First-principles data

## Br5Re3S2 (R3)
r²SCAN+rVV10 results
volume per atom: 29.2 Å³/atom

## La3Rh4Ge4 (Immm)
r2SCAN results
volume per atom: 20.5 Å³/atom

## MnN2Ti (P3m1)
r2SCAN results
volume per atom: 10.6 Å³/atom

## MnSi4V (P4/mmm)
r2SCAN results
volume per atom: 12.0 Å³/atom

## IrLa2O6 (P-3)
r2SCAN results
volume per atom: 12.5 Å³/atom

## Sr(BF4)F (P21)
r2SCAN results
volume per atom: 15.3 Å³/atom

## AsF5Li2 (P42)
PBE results
volume per atom: 20.2 Å³/atom

## EuNiSi (I41md)
r2SCAN results
volume per atom: 19.5 Å³/atom

## CsLiZrSe3 (Cmcm), no spin
r2SCAN results
volume per atom: 27.7 Å³/atom

## Heusler Cu2InSc
PBE results
volume per atom: 16.6 Å³/atom
experiment: volume = 16.09 Å³/atom (diffraction)

## AgAl2GaO5 (P3m1)
HSE06 results
volume per atom: 10.3 Å³/atom

## HgSr (Pm-3m)
PBE results
volume per atom: 32.4 Å³/atom
experiment: volume = 30.16 Å³/atom (diffraction)